Formula & Space group & Theory & Result & measured \\
\hline
rhombohedral Fe$_{2}$YbO$_{4}$ & R$\bar{3}$m, no. 166 & RPBE & spin moment of Yb 0.47 μB; spin moment of Fe 3.39 μB; spin moment of O 0.17 μB & - \\
monoclinic W$_{2}$YbLiO$_{8}$ & P2/c, no. 13 & HSEsol & spin moment of Yb 0.98 μB & - \\
xenotime ytterbium(III) phosphate & - & PBE & spin moment of Yb 0.81 μB & - \\
rhombohedral YbNaS$_{2}$ & R$\bar{3}$m, no. 166 & LDA & spin moment of Yb 0.47 μB & - \\
monoclinic NbYbSr$_{2}$O$_{6}$ & P2$_{1}$/c, no. 14 & LDA & spin moment of Yb 0.81 μB & - \\
rock-salt ytterbium(III) phosphide & - & BLYP & spin moment of Yb 0.00 μB & ordered moment 0.79 μB (for Yb) \\
pyrochlore ytterbium dititanate & - & rVV10 & spin moment of Yb 0.80 μB & ordered moment 0.95 μB (for Yb, at 0.06 K, by neutron diffraction, on a powder) \\
KYbSiS4 & P21 & PBE+D3 & spin moment of Yb 0.57 μB & - \\